Computed values

| formula | space group | case | lab value | method | result |
|---|---|---|---|---|---|
| orthorhombic Eu2SnSeTe2 | Immm | - | - | r²SCAN | largest spin moment on one atom 6.542 μB |
| tetragonal OsAl2B2 | P4/mbm | on the lattice of FeAl2B2 | - | GGA-PBEsol | density of states within about 0.2 eV of the Fermi level 0.249 states/eV per atom; shear modulus (Hill average) 176.6 GPa; Young's modulus (Hill average) 451.5 GPa; elastic constant C11 766.8 GPa; elastic constant C12 194.1 GPa; elastic constant C13 174.1 GPa |
| tetragonal Mo4Nb | I4/m | on the lattice of Mo4Cr | - | TM | density of states within about 0.2 eV of the Fermi level 0.500 states/eV per atom |
| tetragonal Zn4Bi2O | I4/mmm | - | - | MACE-MPA-0 (machine-learned potential) | volume 19.5 Å³ per atom |
| rhombohedral CdZn2S2Se | R3m | - | - | vdW-DF-cx | shear modulus (Hill average) 21.08 GPa; Young's modulus (Hill average) 56.93 GPa; elastic constant C11 92.60 GPa; elastic constant C12 51.05 GPa; elastic constant C13 42.05 GPa |
| Ni3P | I-4 | -1.2% uniaxial strain along [001] | unstrained Ni3P (I-4): volume = 10.98 Å³/atom (diffraction) | GGA-PBEsol | volume 10.5 Å³ per atom |
| alpha-ZrCr2 | - | +1.5% biaxial strain in the (111) plane | - | PET-OMAD-S (machine-learned potential) | energy relative to the unstrained cell 2.944 meV/atom; mean in-plane stress, positive in tension 2.151 GPa |
| monoclinic CuCdGaS3 | Cm | P1 order with 57% unlike pairs | - | HSE | energy relative to the Cm order 11.52 meV/atom |